First-principles data

PET-MAD-S 1.6 (machine-learned potential) predicts that ordered W0.25Mo0.75 in Pmma, orthorhombic has a shear modulus (Hill average) of 104.3 GPa and a Young's modulus (Hill average) of 265.0 GPa. GGA-PBEsol predicts that CsSrBrCl2 in P4/mmm, tetragonal has a calculated smallest direct gap of 4.674 eV. GGA-PBE predicts that KTlBr2 in P-3m1 (on the lattice of KTlI2) has a mean distance to the nearest neighbour of 3.575 Å and a mean distance from the Br site to its 6 nearest neighbours of 3.578 Å. GGA-PBE gives ordered In0.25Ga0.25Al0.5N in Pm, monoclinic an electron effective mass of 0.20 electron masses. GGA-PBEsol gives Fe2BiAsO6 in R3, rhombohedral (non-spin-polarized) a density of states within about 0.2 eV of the Fermi level of 0.869 states/eV per atom and an energy relative to the ferromagnetic start of 400.2 meV per Fe atom. GGA-PBEsol gives YNbO4 in I-4m2, tetragonal a lowest optical phonon at the zone centre (negative if imaginary) of -157.5 cm⁻¹. PET-OMat-S (machine-learned potential) predicts that VNiAg in Imm2, orthorhombic has a shear modulus (Hill average) of 48.61 GPa, a Young's modulus (Hill average) of 131.3 GPa, a Poisson's ratio (Hill average) of 0.351, a longitudinal speed of sound in a polycrystal of 4.924 km/s, a transverse speed of sound in a polycrystal of 2.359 km/s and an elastic Debye temperature of 329.4 K. HSE06@PBE gives RbLaAu4O8 in I-4, tetragonal a calculated smallest direct gap of 3.257 eV. PBEsol+D3 predicts that a sheet of CuSn3O4 (remark: doubtful) has a work function of 4.6 eV. PBE+D3(BJ) predicts that InGaBSb3 in Cm, monoclinic has a density of states within about 0.4 eV of the Fermi level of 0.114 states/eV per atom. SevenNet-l3i5 (machine-learned potential) gives face-centered cubic Cu a shear modulus (Hill average) of 40.25 GPa, a Young's modulus (Hill average) of 111.2 GPa, an elastic constant C11 of 182.6 GPa, an elastic constant C12 of 141.7 GPa and an elastic constant C44 of 63.26 GPa. Experimentally, Cu (Fm-3m) has a shear modulus of 48.3 GPa (293 K, isotropic aggregate), a Young's modulus of 117 GPa (bulk material), a C11 of 168 GPa (fcc, single crystal), a C12 of 119.9 GPa (single crystal, 298 K) and a C44 of 75.4 GPa (cubic, single crystal, 298 K). WC gives B1 AlSb a formation energy of 0.0 eV per atom. In the lab, AlSb (F-43m) shows a formation enthalpy of -50.4 kJ/mol (298 K, tabulated standard enthalpy). non-SCC DFTB (tight binding) gives SiO2 in P6222 (+0.5% biaxial strain in the (0001) plane) a lowest optical phonon at the zone centre (negative if imaginary) of -42.39 cm⁻¹. GGA-PBE predicts that MoCr2Ge6 in C222, orthorhombic has a volume of 15 Å³ per atom. GGA-PBEsol gives Ta2CrN3 in P-62m, hexagonal (12 GPa) a change in volume of -3.418 %. vdW-DF2 gives a sheet of MnBi2Te4 a calculated band gap of 0.7 eV. LDA gives ZrPtS4 in C2/m, monoclinic an electron effective mass of 0.39 electron masses. GFN1-xTB (tight binding) gives B3 AlP ((111) in-plane biaxial strain of +0.8%) an energy relative to the unstrained cell of 1.197 meV/atom and a mean in-plane stress, positive in tension of 1.094 GPa. GGA-PBEsol gives CuSnF6 in R-3, rhombohedral (uniaxial strain ∥ [0001]: -1%) a volume of 13 Å³ per atom. In the lab, unstrained CuSnF6 (R-3) shows a volume of 13.12 Å³/atom (diffraction). r²SCAN predicts that ordered Si0.125Ge0.875 in Pmm2, orthorhombic (remark: without LO-TO splitting) has a highest zone-center phonon of 395 cm⁻¹. GGA-PBEsol predicts that ordered Hf0.5Zr0.5H2 in Fd-3m, cubic has a formation energy of -0.6 eV per atom. rigid-ion Morse (force field) gives ordered Sn0.5Si0.5O2 in P2, monoclinic ((010) in-plane biaxial strain of +0.8%) a volume of 15 Å³ per atom. LDA gives SiIn in F-43m, cubic (remark: doubtful: it includes the strain energy of another functional's geometry) an energy relative to the I-4m2 structure of 114.0 meV/atom. GLLB-SC predicts that In2GaP3 in P3m1, trigonal (uniaxial strain ∥ [0001]: -0.75%) has a hole mass (harmonic mean over directions) of 0.205 m_e. GGA-PBE predicts that CaVPd in Pbcm has a lattice constant a of 5.930 Å, a lattice constant b of 8.291 Å and a lattice constant c of 5.157 Å. GGA-PBEsol gives LuTaO4 in P2/c, monoclinic a calculated smallest direct gap of 4.268 eV. LDA predicts that TiSiO4 in Cmmm, orthorhombic has a volume of 9 Å³ per atom. GGA-PBE predicts that Sn in P63/mmc, hexagonal has a volume of 37 Å³ per atom. Measurements on Sn (I41/amd) find a volume of 27.06 Å³/atom (298 K, diffraction). GGA-PBEsol predicts that SnSi6Ge7 in R3m (+2% uniaxial strain along [0001]) has a mean transverse strain of -0.333 %. PET-OMat-S (machine-learned potential) predicts that Cu2GaAlTe4 in I-4 (remark: without LO-TO splitting) has a highest zone-center phonon of 292 cm⁻¹. GFN1-xTB (tight binding) gives a sheet of WS2 (uniaxially strained in-plane by +0.5%, normal to a shortest lattice vector) a lowest optical phonon at the zone centre (negative if imaginary) of 306.9 cm⁻¹. GFN1-xTB (tight binding) gives W3ReS8 in P-6m2 (remark: doubtful: it relaxed to a cell whose proportions differ from the given one's by over 8%) a volume of 17 Å³ per atom.